At the WC level, ScHfFe4 (space group F-43m) shows a net spin moment of 0.93 μB per atom.

According to PET-OMat-S (machine-learned potential), TaNbI8 (space group P422) (remark: doubtful: it relaxed to a cell whose proportions differ from the given one's by over 8%) has an E_form of -0.52 eV atom⁻¹.

According to r2SCAN meta-GGA, BiVSe4 (space group Cmcm, no. 63) has a direction-averaged hole mass mh (harmonic mean) of 1.017 m₀.

According to rev-vdW-DF2, TiTaNbC3 (space group P3m1, no. 156) has a V/N of 10.9 Å³ per atom.

At the HSE06 hybrid DFT level, AlP (space group Pa-3, no. 205) shows a calculated band gap of 1.79 eV. Experimentally, AlP (phase not stated) has a band gap of 2.45 eV (approximate).

At the GGA-PBEsol level, ordered Sn0.25Si0.75O2 (space group Cmmm, no. 65) shows a V/N of 8.9 Å³ per atom.

According to GGA-PBEsol, fcc In has an electronic density of states near the Fermi level (within about 0.2 eV) of 0.461 states/eV per atom, a Fermi-surface average of vF of 14.33 10⁵ m/s, an arithmetic mean of the Voigt and Reuss shear moduli of 4.19 GPa, a Young's modulus E in the Hill approximation of 12.18 GPa, an energy relative to the body-centred cubic (bcc) structure of -11.28 meV per atom and a Poisson's ratio νH in the Hill approximation of 0.455. As measured, In (A6, I4/mmm) has a Young's modulus of 10.6 GPa. As measured, In (tetragonal, I4/mmm) has a shear modulus of 3.8 GPa and a Poisson's ratio of 0.45.

According to HSE06+D3(BJ), CdZnGe2O6 (space group R3, no. 146) (on the lattice of CdZnSn2O6) has a calculated band gap of 2.29 eV.

According to MACE-MPA-0+D3(BJ) (machine-learned potential), 3R-MoSSe (space group R3m) has a V/N of 18.7 Å³ per atom.

At the r2SCAN meta-GGA level, calcite-type VBO3 (space group R-3c, no. 167) shows a softest optical mode frequency at q = 0 (negative if unstable) of 250.6 cm^-1.

According to non-SCC DFTB (tight binding), α-cristobalite SiO2 (space group P41212) (+1.2% biaxial strain in the (001) plane) has a V/N of 13.9 Å³ per atom. Measurements on unstrained SiO2 (P41212) find a volume of 14.11 Å³/atom (10 K, diffraction).

At the GGA-PBEsol level, Zn2SSe (space group P-4m2) (-2.4% biaxial strain in the (001) plane) shows a V/N of 20.3 Å³ per atom.

According to WC, ordered Cd0.5Zn0.5Te (space group P3m1, no. 156) (-1% biaxial strain in the (0001) plane) has a calculated smallest direct gap of 0.586 eV.

According to HSEsol, an ultrathin sheet of SnSSe has a calculated smallest direct gap of 1.263 eV.

At the GGA-PBEsol level, rhombohedral perovskite LaMnO3 (spins alternating (0001) planes) shows a ρ of 6.933 g/cc and an avg. NN distance rNN of 2.017 Å. Measurements on LaMnO3 (trigonal R-3c) find a density of 6.785 g/cm³ (polycrystal, XRD Rietveld).

According to SevenNet-0 (machine-learned potential), W8CoPtSi2 (space group P422) has a softest optical mode frequency at q = 0 (negative if unstable) of 59.34 cm^-1.

According to GGA-PBE, GeSi7 (space group Pm) has a unit cell dimension a of 6.408 Å, a lattice constant b of 3.879 Å, a c of 6.717 Å, a ρ of 2.678 g/cc, an avg. NN distance rNN of 2.372 Å and an angle between the a and c axes of the conventional cell of 90.00 degrees.

At the GGA-PBE level, NiCo2SiGe (space group P-6m2, no. 187) shows a unit cell dimension a of 3.790 Å, a c of 4.982 Å, a ρ of 7.431 g/cc, an avg. NN distance rNN of 2.358 Å, a minimum first-shell distance around Ge of 2.491 Å and a distance from germanium to the furthest atom in its first coordination sphere of 2.511 Å.

According to DFT-LDA, SnS (space group Pnma, no. 62) has an elastic Debye temperature θD of 255.6 K. As measured, it has a Debye temperature of 270 K (orthorhombic, 80 K).

According to r2SCAN meta-GGA, PbCl2 (space group P4_2/mnm, no. 136) has a V/N of 33.6 Å³ per atom. In experiments on PbCl2 (Pnma), the volume is 25.91 Å³/atom (diffraction).

At the GGA-PBEsol level, ErAl2 (space group Fd-3m) shows a net spin moment of 0.83 μB per atom. Experimentally, it has a saturation moment per atom of 2.37 μB (C15).

According to DFT-LDA, FePtNi6 (space group P4/mmm, no. 123) (+2.25% shear strain between [100] and [001]) has an electronic density of states near the Fermi level (within about 0.2 eV) of 1.344 states/eV per atom, a degree of spin polarisation around EF of -53.26 % and a largest atomic spin magnetic moment of 2.701 μB.

At the r2SCAN+rVV10 level, WMo3S8 (space group Imm2) shows a direction-averaged hole mass mh (harmonic mean) of 0.663 m₀.

According to DFT-LDA, ordered Ge0.5Si0.5O2 (space group Cmmm, no. 65) (+1.5% biaxial strain in the (001) plane) has a V/N of 8.6 Å³ per atom.

According to r2SCAN+rVV10, TaV2CN2 (space group Amm2, no. 38) has an electronic density of states near the Fermi level (within about 0.2 eV) of 0.585 states/eV per atom.

At the GGA-PBEsol level, Pd3Nb2Se8 (space group Pbam, no. 55) (-2.4% uniaxial strain along [100]) (remark: doubtful) shows a direction-averaged hole mass mh (harmonic mean) of 0.701 m₀.

According to PET-OMAD-S+D3(BJ) (machine-learned potential), In5Al3N4P4 (space group P3m1, no. 156) (+3% biaxial strain in the (0001) plane) has a V/N of 18.5 Å³ per atom.

At the GGA-PBE level, TiNiSi2 (space group P4/mmm, no. 123) (+1.5% biaxial strain in the (001) plane) shows an electronic density of states near the Fermi level (within about 0.2 eV) of 0.482 states/eV per atom, an E_strained − E_unstrained of 4.336 meV per atom and a mean in-plane stress (negative in compression) of 3.662 GPa.

At the PET-OMAD-S (machine-learned potential) level, In2PAs (space group Pmm2) (+1.5% biaxial strain in the (001) plane) shows an E_strained − E_unstrained of 2.764 meV per atom and a mean in-plane stress (negative in compression) of 1.086 GPa.

At the r2SCAN meta-GGA level, Fe13Mn3 (space group P4/mmm) (remark: doubtful: the cell isn't fully relaxed) shows a net spin moment of 2.76 μB per atom.

At the GGA-PBE level, ordered Nb0.5Ta0.5Si (space group Immm, no. 71) shows an electronic density of states near the Fermi level (within about 0.2 eV) of 0.468 states/eV per atom and a Fermi-surface average of vF of 7.530 10⁵ m/s.

According to GGA-PBE, SrPbHf2O6 (space group Pmm2, no. 25) (-1.5% biaxial strain in the (001) plane) has a distance from strontium to the furthest atom in its first coordination sphere of 3.224 Å and a strain perpendicular to the (001) plane of 1.503 %.